| crystal | symmetry | system | theory | remark | calculated direct gap Eg,dir [eV] | observed |
|---|---|---|---|---|---|---|
| anhydrite (calcium sulfate) | Cmcm | (001) in-plane biaxial strain of -2.4% | HSE06@PBE | - | 8.903 | - |
| AlGaIn2N4 | Pc | ε_biax = +1.6% in the (001) plane, all other strains zero | HSE06@PBE | - | 1.783 | - |
| GeLi8O8Si | Amm2 | uniaxially strained by +0.5% along [010] | DFT-HSE06 | - | 6.290 | - |
| Pb5S3Se2 | R-3m | +4.5% biaxial strain in the (0001) plane, other dimensions held | DFT-PBEsol | - | 0.427 | - |
| aluminum nitride | - | - | HSE03 | - | 5.292 | band gap 6.2 eV (wurtzite, 298 K) |
| ordered Mg0.5Hg0.5S | R3m | (0001) in-plane biaxial strain of +1.5% | HSE06@PBE | - | 1.622 | - |
| AlGaInP3 | Imm2 | (001) in-plane biaxial strain of +1.5% | DFT-PBE | - | 1.283 | - |
| InGa2N3 | Cm | - | PBE0@PBE | - | 2.202 | - |
| ordered Sn0.125Si0.875 | Pm | - | optB88-vdW | doubtful: the gap is so narrow that the bands may be crossed or inverted | 0.190 | - |
| Br4PbSn | P2/m | under +1.8% shear between [010] and [001] | HSE06@PBE | - | 2.882 | - |
| ordered SnS1.5Se0.5 | P3m1 | at 1.5 GPa | HSE06@PBE | - | 1.660 | - |
| 1T-platinum disulfide | - | (0001) in-plane biaxial strain of -1.2% | HSE06@PBE | - | 1.436 | - |
| ZnSiO3 | Ibam | +1% biaxial strain in the (100) plane | DFT-PBEsol | - | 3.503 | - |
| bismuthinite (Bi2S3) | Pnma | - | HSE06@PBE | - | 1.838 | Bi2S3 (Pnma): smallest direct gap 1.7 eV (electrodeposited film) |
| 2H-tungsten diselenide | P6_3/mmc | (0001) in-plane biaxial strain of +2% | r2SCAN+rVV10 | - | 1.378 | unstrained WSe2 (2H, P63/mmc): smallest direct gap 1.73 eV |
| lanthanum tantalate | Cmc2_1 | - | DFT-PBEsol | - | 3.397 | - |
| ordered GaSe0.5S0.5 | P-6m2 | - | PBE+D3(BJ) | - | 0.998 | - |
| ScNbO4 | Pmn21 | -3% uniaxial strain along [001], other dimensions held | DFT-PBE | - | 2.413 | ScNbO4 (P2/c): optical gap 4.8 eV (from a fit with excitons, not a Tauc plot, at room temperature, by diffuse reflectance, on a powder) |
| Mo4SSe5Te2 | P3m1 | (0001) in-plane biaxial strain of +1.6% | DFT (LDA) | - | 0.908 | - |
| Bi3SbTe6 | R3m | -3% biaxial strain in the (0001) plane | HSEsol | - | 0.551 | - |
| Cl6PbSnZn | P312 | using the CdSnPbCl6 cell parameters | HSE03 | - | 2.399 | - |
| Sn2ZrTiO6 | P4mm | - | DFT-HSE06 | - | 3.289 | - |
| tin dioxide | P4_2/nmc | - | PBE0 | - | 3.358 | SnO2 (P42/mnm): band gap 3.7 eV (n-type) |
| zinc-blende ZnO | - | - | DFT (LDA) | - | 0.686 | band gap 3.27 eV (zinc blende) |